First-principles data

compound, space group, system, theory, remark, result, measured
RuSn2, I4/mcm, -2% isotropic strain within the (110) plane, DFT-HSE06, -, electronic DOS in a window of about ±0.2 eV centered on the Fermi energy 0.464 states/eV per atom; strain energy per atom 14.04 meV/atom; avg. in-plane stress (+ = tension) -5.976 GPa, -
MgZn7O8, P3m1, +1.5% isotropic strain within the (0001) plane, DFT-r2SCAN, -, a-axis length 6.575 Å; length of lattice vector c 5.116 Å; theoretical density 5.288 g cm⁻³; mean distance to the closest neighbouring atom 1.980 Å; min. O–1NN distance 1.974 Å; maximum first-shell O–neighbour separation r_max 1.993 Å, -
TaPt2Al, P4/mmm, -, HISS, -, calculated band gap 0.00 eV, -
LaInOSe2, Aem2, -, TM, -, formation energy per atom -1.90 eV/atom, -
B2PN, I-42d, -, DFT-r2SCAN, doubtful, electron effective mass m* 0.37 m_0, -
Y2ZnGa, Amm2, -, PET-MAD-S 1.6 (machine-learned potential), -, min. optical phonon freq. at Γ (imag. as negative) 97.71 1/cm, -
CaFe2S4, I4/m, -, HSE03, -, atomic volume 23.7 A^3/atom, -
AgAu2TeSe3I, Cm, +3% uniaxial strain parallel to [001], DFT-PBEsol, without LO-TO splitting, ω_max(Γ) 212 1/cm, -
ScSeF, C2/m, +0.75% isotropic strain within the (001) plane, DFT (LDA), -, calculated band gap 1.61 eV, -
δ-Pd2Al3, P-3m1, +1% isotropic strain within the (11-20) plane, PET-OMat-S (machine-learned potential), -, strain energy per atom 2.181 meV/atom; avg. in-plane stress (+ = tension) 2.143 GPa, -
VSn2S2Se4, P3m1, -, DFT-PBEsol, doubtful: it includes the strain energy of another functional's geometry, formation energy per atom -0.40 eV/atom, -
MoSi5C6, P3m1, -, DFT-r2SCAN, -, formation energy per atom -0.15 eV/atom, -
SnSiO4, Cmmm, +1% uniaxial strain parallel to [001], PET-OMat-S (machine-learned potential), -, strain energy per atom 1.006 meV/atom; applied uniaxial stress (σ > 0 for tension) 3.213 GPa, -
InGaAl3N5, R3m, -, DFT-r2SCAN, -, electron effective mass m* 0.26 m_0, -
Tl3VSe4, I-43m, +1.5% isotropic strain within the (111) plane, DFT-r2SCAN, without LO-TO splitting, ω_max(Γ) 374 1/cm, "unstrained Tl3VSe4 (I-43m): highest zone-centre phonon = 365.9 cm⁻¹ (300 K, Raman)"
CsRbLi2BrCl3, Cm, -, PBEsol+D3(BJ), -, calculated minimum direct band gap 4.836 eV, -
Pt2Fe5Pd, I4/mmm, -, vdW-DF-cx, doubtful: it includes the strain energy of another functional's geometry, formation energy per atom -0.06 eV/atom, -
Cs3BO3, P63/m, -, MACE-MPA-0+D3(BJ) (machine-learned potential), without LO-TO splitting, ω_max(Γ) 1118 1/cm, -
Cu2CdGeSSe3, Cm, external pressure of 4 GPa, PET-MAD-S 1.6 (machine-learned potential), without LO-TO splitting, ω_max(Γ) 357 1/cm, -
AuCoP, F-43m, -, DFT-r2SCAN, -, electronic DOS in a window of about ±0.2 eV centered on the Fermi energy 0.395 states/eV per atom; ⟨v_F⟩ 6.734 10⁵ m/s; spin polarization near E_F 7.04 %; max. atomic spin moment m_s 1.581 μB, -
VAu, Pmma, -, DFT-HSE06, -, atomic volume 15.0 A^3/atom, -
Ti2N2O, Cmc2_1, -, OFR2, -, atomic volume 16.3 A^3/atom, -
BaCaZn2Pb2, P-3m1, -, PET-OMAD-S (machine-learned potential), -, formation energy per atom -0.40 eV/atom, -
Cs2Bi2O5, P1, -, DFT-r2SCAN, doubtful: this method may have relaxed the cell to another structure than the given one; without LO-TO splitting, ω_max(Γ) 610 1/cm, -
SrB2SiO6, R-3, -, DFT-PBEsol, -, compression modulus 138 GPa, -
Sr2CaSbBr2Cl, P4/mmm, -, rev-vdW-DF2, -, atomic volume 35.4 A^3/atom, -
TcAgF6, R-3, -, DFT-PBEsol, doubtful, mean distance to the closest neighbouring atom 1.943 Å; a-axis length 5.272 Å; Tc-site bond length averaged over the 6 nearest neighbours 1.884 Å, -
In2BP3, I-4m2, -2.4% isotropic strain within the (001) plane, DFT-HSE06, -, calculated band gap 0.90 eV, -
yavapaiite-type SrGeP2O8, C2/m, -, AM05, -, calculated minimum direct band gap 4.629 eV, -
Au3Ag2, C2/m, -1.2% biaxial strain in the (001) plane, r2SCAN+rVV10, -, atomic volume 17.0 A^3/atom, -
Ti5AgAl4, P4/mmm, -, DFT (LDA), -, electronic DOS in a window of about ±0.2 eV centered on the Fermi energy 0.890 states/eV per atom, -
Cd4SSe3, Cm, -, revM11, -, calculated band gap 6.00 eV, -